{"compound": "tetragonal TiSrO₃", "space_group": "I4/mcm", "system": "-2% (001) biaxial strain", "method": "GGA-PBE", "lattice constant a [Å]": 5.453, "lattice constant c [Å]": 8.025, "density [g/cm³]": 5.108, "mean distance to the nearest neighbour [Å]": 2.091, "shortest distance from Sr to its first shell of neighbours [Å]": 2.613, "longest distance from Sr to its first shell of neighbours [Å]": 2.964, "experimental value": "unstrained TiSrO3 (I4/mcm): a = 5.511, c = 7.796 Å (diffraction); unstrained TiSrO3 (Pm-3m): density = 5.1 g/cm³"}
{"compound": "In₅IrLa", "space_group": "P4/mmm", "system": "+1.6% (001) biaxial strain", "method": "GGA-PBEsol", "lattice constant a [Å]": 4.755, "lattice constant c [Å]": 7.433, "density [g/cm³]": 8.945, "mean distance to the nearest neighbour [Å]": 2.927, "shortest distance from La to its first shell of neighbours [Å]": 3.287, "longest distance from La to its first shell of neighbours [Å]": 3.362, "experimental value": "unstrained In5IrLa (P4/mmm): a = 4.69 Å (single crystal, single-crystal X-ray diffraction)"}
{"compound": "SnSi₅C₂", "space_group": "Cm", "system": "-1.5% (001) biaxial strain", "method": "r²SCAN", "lattice constant a [Å]": 11.87, "lattice constant b [Å]": 3.502, "lattice constant c [Å]": 6.245, "density [g/cm³]": 3.669, "mean distance to the nearest neighbour [Å]": 2.030, "shortest distance from Si to its first shell of neighbours [Å]": 1.883}
{"compound": "double perovskite TiLa₂MgO₆", "system": "pressure: 3 GPa", "method": "GGA-PBE", "lattice constant a [Å]": 5.558, "lattice constant b [Å]": 5.609, "lattice constant c [Å]": 9.630, "density [g/cm³]": 6.034, "mean distance to the nearest neighbour [Å]": 2.065, "shortest distance from O to its first shell of neighbours [Å]": 1.964, "experimental value": "TiLa2MgO6 (P21/c): a = 5.564 Å (powder XRD, on the paper's own axes)"}
{"compound": "Ta₂CS", "space_group": "Amm2", "system": "+2.4% (001) biaxial strain", "method": "GGA-PBEsol", "lattice constant a [Å]": 6.276, "lattice constant b [Å]": 9.670, "lattice constant c [Å]": 5.738, "density [g/cm³]": 11.62, "mean distance to the nearest neighbour [Å]": 2.175, "shortest distance from C to its first shell of neighbours [Å]": 1.994}
{"compound": "NbTa₂Si₆", "space_group": "C222", "system": "+3% (001) biaxial strain", "method": "r²SCAN", "lattice constant a [Å]": 4.929, "lattice constant b [Å]": 8.539, "lattice constant c [Å]": 6.501, "density [g/cm³]": 7.566, "mean distance to the nearest neighbour [Å]": 2.570, "shortest distance from Ta to its first shell of neighbours [Å]": 2.613}
{"compound": "GeSi2N4", "space_group": "I-42d", "method": "GGA-PBE", "lattice constant a [Å]": 6.584, "lattice constant c [Å]": 6.680, "density [g/cm³]": 4.240, "mean distance to the nearest neighbour [Å]": 1.768}
{"compound": "Sn₂GeSi", "space_group": "P4̄m2", "system": "-1.5% (001) biaxial strain", "method": "GGA-PBEsol", "lattice constant a [Å]": 4.220, "lattice constant c [Å]": 6.124, "density [g/cm³]": 5.147, "mean distance to the nearest neighbour [Å]": 2.599, "shortest distance from Si to its first shell of neighbours [Å]": 2.591, "longest distance from Si to its first shell of neighbours [Å]": 2.591}
{"compound": "FeInO₃", "space_group": "R32", "method": "GGA-PBE", "lattice constant a [Å]": 5.341, "lattice constant c [Å]": 14.27, "density [g/cm³]": 6.179, "mean distance to the nearest neighbour [Å]": 2.049, "shortest distance from Fe to its first shell of neighbours [Å]": 1.990, "longest distance from Fe to its first shell of neighbours [Å]": 2.146}
{"compound": "CuAgZr₄", "space_group": "C2/m", "system": "+0.75% (010) biaxial strain", "method": "r²SCAN", "lattice constant a [Å]": 12.04, "lattice constant b [Å]": 3.227, "lattice constant c [Å]": 6.577, "density [g/cm³]": 7.238, "mean distance to the nearest neighbour [Å]": 2.921, "shortest distance from Cu to its first shell of neighbours [Å]": 2.897}
{"compound": "MoW₃O₁₂", "space_group": "Cm", "system": "pressure: 5 GPa", "method": "r²SCAN", "lattice constant a [Å]": 10.64, "lattice constant b [Å]": 10.65, "lattice constant c [Å]": 3.853, "density [g/cm³]": 6.384, "mean distance to the nearest neighbour [Å]": 1.784, "shortest distance from O to its first shell of neighbours [Å]": 1.726}
{"compound": "AlTiPr₂O₆", "space_group": "R3̄", "method": "GGA-PBE", "lattice constant a [Å]": 5.482, "lattice constant c [Å]": 13.27, "density [g/cm³]": 6.532, "mean distance to the nearest neighbour [Å]": 2.031, "shortest distance from Pr to its first shell of neighbours [Å]": 2.474, "longest distance from Pr to its first shell of neighbours [Å]": 2.474}
{"compound": "SnSSe", "space_group": "Cm", "method": "r²SCAN+D3(BJ)", "lattice constant a [Å]": 13.79, "lattice constant b [Å]": 3.745, "lattice constant c [Å]": 8.953, "density [g/cm³]": 5.142, "mean distance to the nearest neighbour [Å]": 2.613, "β of the conventional cell [°]": 105.7}
{"compound": "Sn₂SiGe₃", "space_group": "Cm", "method": "r²SCAN", "lattice constant a [Å]": 13.85, "lattice constant b [Å]": 4.196, "lattice constant c [Å]": 5.951, "density [g/cm³]": 5.132, "mean distance to the nearest neighbour [Å]": 2.483, "β of the conventional cell [°]": 115.2}
{"compound": "PdCo₄Fe₅", "space_group": "P4/mmm", "system": "-2% (001) biaxial strain", "method": "GGA-PBE", "lattice constant a [Å]": 2.741, "lattice constant c [Å]": 15.71, "density [g/cm³]": 8.737, "mean distance to the nearest neighbour [Å]": 2.469, "shortest distance from Pd to its first shell of neighbours [Å]": 2.691, "longest distance from Pd to its first shell of neighbours [Å]": 2.741}
{"compound": "ZnSnGe₂N₄", "space_group": "Cm", "method": "r²SCAN", "lattice constant a [Å]": 8.994, "lattice constant b [Å]": 5.617, "lattice constant c [Å]": 5.132, "density [g/cm³]": 5.928, "mean distance to the nearest neighbour [Å]": 1.900, "β of the conventional cell [°]": 123.6}
{"compound": "CrPS4", "system": "sheet", "method": "GGA-PBEsol", "lattice constant a [Å]": 7.161, "lattice constant b [Å]": 10.77, "mean distance to the nearest neighbour [Å]": 2.102, "height between the outermost atoms [Å]": 3.626}
{"compound": "AlYO₃", "space_group": "R3̄", "system": "+1.5% (0001) biaxial strain", "method": "GGA-PBEsol", "lattice constant a [Å]": 5.284, "lattice constant c [Å]": 14.15, "density [g/cm³]": 4.773, "mean distance to the nearest neighbour [Å]": 1.985, "shortest distance from O to its first shell of neighbours [Å]": 1.935, "longest distance from O to its first shell of neighbours [Å]": 2.185, "experimental value": "AlYO3 (orthorhombic, Pnma): density = 5.35 g/cm³ (single crystal, undoped)"}
{"compound": "Ti₃HfSi₈", "space_group": "C222", "system": "+2% (001) biaxial strain", "method": "GGA-PBEsol", "lattice constant a [Å]": 8.450, "lattice constant b [Å]": 8.790, "lattice constant c [Å]": 4.796, "density [g/cm³]": 5.098, "mean distance to the nearest neighbour [Å]": 2.574, "shortest distance from Hf to its first shell of neighbours [Å]": 2.665}
{"compound": "TiZr₃O₆Te₂", "space_group": "Pm", "system": "-0.8% (010) biaxial strain", "method": "r²SCAN", "lattice constant a [Å]": 6.096, "lattice constant b [Å]": 3.628, "lattice constant c [Å]": 9.052, "density [g/cm³]": 5.603, "mean distance to the nearest neighbour [Å]": 2.131, "shortest distance from Te to its first shell of neighbours [Å]": 2.716}
{"compound": "AlNiZr", "space_group": "P6̄2m", "method": "GGA-PBEsol", "lattice constant a [Å]": 6.814, "lattice constant c [Å]": 3.487, "density [g/cm³]": 6.285, "mean distance to the nearest neighbour [Å]": 2.560, "shortest distance from Ni to its first shell of neighbours [Å]": 2.431, "longest distance from Ni to its first shell of neighbours [Å]": 2.699, "experimental value": "a = 6.915 Å (X-ray diffraction)"}
{"compound": "Fe₂PbF₈", "space_group": "I422", "method": "PBE+U", "lattice constant a [Å]": 5.291, "lattice constant c [Å]": 11.88}
{"compound": "V₂LaRb₂O₇", "space_group": "P1̄", "method": "PBE+U", "lattice constant a [Å]": 5.569, "lattice constant b [Å]": 5.578, "lattice constant c [Å]": 11.44}
{"compound": "WSnO₅", "space_group": "Pm", "system": "+1.5% (001) biaxial strain", "method": "GGA-PBEsol", "lattice constant a [Å]": 3.852, "lattice constant b [Å]": 3.835, "lattice constant c [Å]": 6.758, "density [g/cm³]": 6.474, "mean distance to the nearest neighbour [Å]": 1.900, "shortest distance from Sn to its first shell of neighbours [Å]": 1.950}
{"compound": "Mo", "system": "pressure: 8 GPa", "method": "GGA-PBEsol", "lattice constant a [Å]": 3.103, "density [g/cm³]": 10.67, "mean distance to the nearest neighbour [Å]": 2.687, "shortest distance from Mo to its first shell of neighbours [Å]": 2.687, "longest distance from Mo to its first shell of neighbours [Å]": 2.687, "change in volume [%]": -2.657, "experimental value": "Mo (bc cubic, Im-3m) at ambient pressure: density = 10.2 g/cm³ (293 K); Mo (bcc, Im-3m) at ambient pressure: a = 3.147 Å (high-purity compact metal)"}
{"compound": "3R-MoSe₂", "space_group": "R3m", "system": "-1% (0001) biaxial strain", "method": "PBE+D3(BJ)", "lattice constant a [Å]": 3.251, "lattice constant c [Å]": 19.10, "density [g/cm³]": 7.235, "mean distance to the nearest neighbour [Å]": 2.522, "shortest distance from Se to its first shell of neighbours [Å]": 2.521, "longest distance from Se to its first shell of neighbours [Å]": 2.523, "experimental value": "unstrained MoSe2 (2H, P63/mmc): density = 6.9 g/cm³; unstrained MoSe2 (3R, R3m): a = 3.292, c = 19.392 Å"}
{"compound": "CrRbO2", "space_group": "R-3m", "system": "at 10 GPa", "method": "GGA-PBEsol", "lattice constant a [Å]": 3.006, "lattice constant c [Å]": 20.19, "density [g/cm³]": 5.345, "mean distance to the nearest neighbour [Å]": 2.087, "mean distance from the Rb site to its 2 nearest neighbours [Å]": 2.415}
{"compound": "SnNbCa₂O₆", "space_group": "I4/m", "system": "pressure: 7.5 GPa", "method": "r²SCAN", "lattice constant a [Å]": 5.504, "lattice constant c [Å]": 8.026, "density [g/cm³]": 5.296, "mean distance to the nearest neighbour [Å]": 2.091, "shortest distance from Nb to its first shell of neighbours [Å]": 1.973, "longest distance from Nb to its first shell of neighbours [Å]": 2.028}
{"compound": "α-Al₂S₃", "system": "+2% (0001) biaxial strain", "method": "GGA-PBE", "lattice constant a [Å]": 6.758, "lattice constant c [Å]": 17.11, "density [g/cm³]": 2.211, "mean distance to the nearest neighbour [Å]": 2.273, "shortest distance from S to its first shell of neighbours [Å]": 2.251, "longest distance from S to its first shell of neighbours [Å]": 2.477, "experimental value": "unstrained Al2S3 (P61): density = 2.37 g/cm³; unstrained Al2S3 (hexagonal, P61): a = 6.42, c = 17.83 Å"}
{"compound": "alpha-quartz SiO2", "space_group": "P3221", "system": "+2% biaxial strain in the (0001) plane", "method": "GGA-PBE", "lattice constant a [Å]": 5.130, "lattice constant c [Å]": 5.495, "density [g/cm³]": 2.390, "mean distance to the nearest neighbour [Å]": 1.627, "shortest distance from Si to its first shell of neighbours [Å]": 1.627, "longest distance from Si to its first shell of neighbours [Å]": 1.628, "experimental value": "unstrained SiO2 (quartz, P3221): a = 4.91, c = 5.41 Å (powder, natural mineral in iron ore, XRD Rietveld refinement); unstrained SiO2 (α-quartz (low quartz), P3121): density = 2.65 g/cm³"}
{"compound": "VNb₂TaC₃", "space_group": "R3m", "method": "GGA-PBE", "lattice constant a [Å]": 3.107, "lattice constant c [Å]": 29.89, "density [g/cm³]": 9.044, "mean distance to the nearest neighbour [Å]": 2.157}
{"compound": "Pb₄PtRh", "space_group": "Cmme", "system": "under uniaxial strain of +2% in the [100] direction", "method": "GGA-PBE", "lattice constant a [Å]": 6.017, "lattice constant b [Å]": 9.751, "lattice constant c [Å]": 9.759, "density [g/cm³]": 13.07, "mean distance to the nearest neighbour [Å]": 2.959, "shortest distance from Pt to its first shell of neighbours [Å]": 2.991}